How well do first-principles methods describe LaCrGe3 (P63/mmc)?

### Band gap
| source | value | notes |
|---|---|---|
| PW91 | 0.00 eV | calculated |
| PBE | 0.00 eV | calculated |
| r2SCAN | 0.00 eV | calculated |
| LDA | 0.00 eV | calculated |
| SCAN | 0.00 eV | calculated |
| optB88-vdW | 0.00 eV | calculated |
| r2SCAN+rVV10 | 0.00 eV | calculated |
| revPBE | 0.00 eV | calculated |
| vdW-DF-cx | 0.00 eV | calculated |
| WC | 0.00 eV | calculated |
| PBEsol | 0.00 eV | calculated |
| measured | 0 eV | hexagonal, metallic, no gap |

### Net moment
| source | value | notes |
|---|---|---|
| PBE | 0.256 μB/atom | calculated |
| revPBE | 0.251 μB/atom | calculated |
| SCAN | 0.348 μB/atom | calculated |
| vdW-DF-cx | 0.268 μB/atom | calculated |
| PBEsol | 0.249 μB/atom | calculated |
| r2SCAN+rVV10 | 0.377 μB/atom | calculated |
| LDA | 0.24 μB/atom | calculated |
| optB88-vdW | 0.238 μB/atom | calculated |
| PW91 | 0.268 μB/atom | calculated |
| r2SCAN | 0.313 μB/atom | calculated |
| WC | 0.246 μB/atom | calculated |
| measured | 0.25 μB | saturation moment per atom, hexagonal |
| measured | 0.24 μB | saturation moment per atom, hexagonal, magnetization |

### Lattice constant a
| source | value | notes |
|---|---|---|
| PBE | 6.211 Å | calculated |
| PBEsol | 6.126 Å | calculated |
| measured | 6.2 Å | single crystal, 295 K, single-crystal X-ray diffraction |
| measured | 6.169 Å | hexagonal perovskite, 5 K, neutron powder diffraction |
| measured | 6.198 Å | polycrystal, 295 K, powder X-ray diffraction |
| measured | 6.176 Å | 295 K, neutron powder diffraction |

### Lattice constant c
| source | value | notes |
|---|---|---|
| PBEsol | 5.652 Å | calculated |
| PBE | 5.756 Å | calculated |
| measured | 5.765 Å | polycrystal, 295 K, powder X-ray diffraction |

### Debye temperature
| source | value | notes |
|---|---|---|
| r2SCAN | 348 K | calculated |
| measured | 253 K | polycrystal, calorimetric, relaxation calorimetry |

### Volume
| source | value | notes |
|---|---|---|
| MACE-MPA-0 (machine-learned potential) | 19.16 Å³/atom | calculated |
| PBEsol | 18.37 Å³/atom | calculated |
| SevenNet-0 (machine-learned potential) | 19.27 Å³/atom | calculated |
| WC | 18.51 Å³/atom | calculated |
| CHGNet 0.3.0 (machine-learned potential) | 19.16 Å³/atom | calculated |
| r2SCAN | 19.83 Å³/atom | calculated |
| PET-OMat-S (machine-learned potential) | 19.27 Å³/atom | calculated |
| PBE | 19.23 Å³/atom | calculated |
| measured | 19.20 Å³/atom | 295 K, diffraction |